Computed values

PbLa2I2 (P-3m1) / r2SCAN+rVV10 / heat of formation -1.38 eV atom⁻¹
Al2O3: α-Al2O3 with 1 O and 1 H added, in charge state −1, structure 2407b0 / PBEsol / energy relative to the starting structure -1.19 eV
LiTl3Cl6 (P21/c) / r2SCAN+rVV10 / ρ 5.39 g/cc / E_hull (compound itself excluded from the hull) 4 meV/atom / cohesive energy per atom 2.97 eV atom⁻¹
SiH3F / PBE-D3 / E_lat 31.3 kJ mol⁻¹ / V_m 38.3 cm³/mol / ρ 1.31 g/cc
potassium orthosilicate (K4SiO4) (P-42_1c, No. 114) / r²SCAN / V/N 17.2 Å^3/atom [lab value: K4SiO4 (P21/c): volume = 17.59 Å³/atom (diffraction)]
Ru: the Ru(0001) surface with 2 Cl and 1 Cu added, and 1 Ru removed, structure 14f421 / r²SCAN / energy relative to the starting structure -0.32 eV
RbPt2Ge2 (I4/mmm, No. 139) / GGA-PBE / magnetization M 0.00 μB/atom
HfO2: the (−111) surface of monoclinic HfO2 with 1 N and 3 H added, and 2 O removed, structure 18f61e / PBEsol / energy relative to the starting structure -1.31 eV
boron arsenide (BAs) (R3m, No. 160) / DD-r2SCANH with spin-orbit coupling / calculated E_g 1.83 eV [lab value: BAs (cubic (zinc blende), F-43m): band gap = 1.82 eV (single crystal, 300 K, UV-visible absorption)]
NiRhSi (P-62m, No. 189) / r²SCAN / V/N 12.0 Å^3/atom
La3SnCN (P4mm) / r²SCAN / V/N 26.5 Å^3/atom
Li3AgTe2 (Cmcm), interstitial H / r2SCAN, against HSE06's band edges / donor ionisation energy (E_C − E_D) 1.46 eV / acceptor ionization energy ΔE_A from the valence band edge 1.05 eV / ionization energy of the deepest defect level, measured from the nearer band edge 1.05 eV